Within r²SCAN+rVV10, Zn(OH)Br (space group #19) is found to have a ΔH$_{f}$ of -1.18 eV/atom.
BaPdIn$_{2}$ (space group #63) was studied in DFT-r2SCAN, where its ΔH$_{f}$ equals -0.69 eV/atom.
BiTeO3F (space group P21) was studied in r²SCAN+D4, where its theoretical energy band gap equals 3.79 eV.
Li2PdAl (space group F-43m) was studied in DFT-r2SCAN, where its phonon-limited resistivity at 300 K along the most conductive direction (r2SCAN) equals 7.62 μΩ-cm, its resistivity ratio of the least conductive to the most conductive direction at the r2SCAN level equals 1, its electrical resistivity due to phonon scattering at 77 K, calculated with Ziman's formula and the r2SCAN functional equals 1.05 μΩ-cm, its temperature coefficient of the phonon-limited resistivity at 300 K equals 0.39 % per K, its electron transport lifetime τ$_{tr}$ at 300 K (Drude model, r2SCAN) equals 11.0 fs and its plasma energy ħω_p (r2SCAN) equals 7.62 eV.
Within r²SCAN+D4, Cu2Ga3Se4Br3 (space group Pm) (gap: HSE06, wavelength: 589, thickness: 500) is found to have a theoretical Kane parameter E$_{p}$ for the transition across the lowest direct bandgap of 0.60 eV.
In experiments on HgCr2O4 (Fd-3m), the ordered moment is 1.74 μB (for Cr, assuming a single magnetic phase, at a low temperature, by neutron diffraction, on a polycrystal). Within r²SCAN+U, spinel HgCr$_{2}$O$_{4}$ is found to have a max. atomic moment of 2.50 Bohr magnetons, a μ_0M_s of 0.85 T and a ferromagnetic stabilization energy relative to the lowest competing magnetic order of 3 meV per magnetic atom.
Within DFT-HSE06, ordered CrSeBr$_{0.5}$Cl$_{0.5}$ (space group #25) is found to have a theoretical min. direct gap of 1.13 eV.
Cs2WO4 (space group I-42d) was studied in DFT-r2SCAN, where its ΔH$_{f}$ equals -2.30 eV/atom.
Within DFT-HSE06, FeTeS (space group #198) is found to have a theoretical energy band gap of 1.66 eV.
Within r²SCAN, of the electrons alone, at long wavelengths, CdAlSbTe (space group R3m) is found to have a refraction index of 3.005 and an optical birefringence of 0.057.
In experiments on LiSbO3 (Pnna), the volume is 10.78 Å³/atom (diffraction). Within DFT-r2SCAN, LiSbO$_{3}$ (space group #12) is found to have a V/N of 11.6 Å^3/atom.
Within DFT-PBE, KGeClF$_{2}$ (space group #11) is found to have a dimensionless Fröhlich parameter α (electrons) of 6.53, a Fröhlich hole–LO-phonon coupling constant α of 8.51, a clamped-ion dielectric constant ε$_{∞}$ for polaron modeling of 2.63, an ε$_{static}$ (polaron model input) of 7.2 and an average energy of the polar LO modes of 27 meV.
Within DFT-r2SCAN, W$_{2}$ReOs$_{4}$SiB$_{2}$ (space group #127) is found to have a V/N of 12.5 Å^3/atom.
CaGaTeBr$_{3}$ (space group #156) (temperature: 300, doping: 19) was studied in a relaxation time of 10 fs in r²SCAN with spin-orbit coupling, where its peak thermoelectric power factor (PF) for electrons at 300 K with a constant relaxation time of 10 fs equals 21.6 μW/(cm K²) and its maximum p-type power factor at 300 K (τ = 10 fs) equals 3.6 μW/(cm K²).
Tl$_{2}$ZnGeO$_{4}$ (space group #82) was studied in DFT-r2SCAN, where its magnetic moment per atom equals 0.00 Bohr magnetons per atom.
Experimentally, Hf5Si3 (P63/mcm) has a density of 10.8 g/cm³ (D8_8, possibly stabilised by C, N, O or B impurities, X-ray density). Within DFT-r2SCAN, Hf$_{5}$Si$_{3}$ (space group #193) is found to have a D$_{calc}$ of 11.05 g cm⁻³, an E$_{hull}$ (compound itself excluded from the hull) of 38 meV/atom, a cohesion energy of 6.51 eV/atom and a density of states at the Fermi level of 0.36 per eV per atom.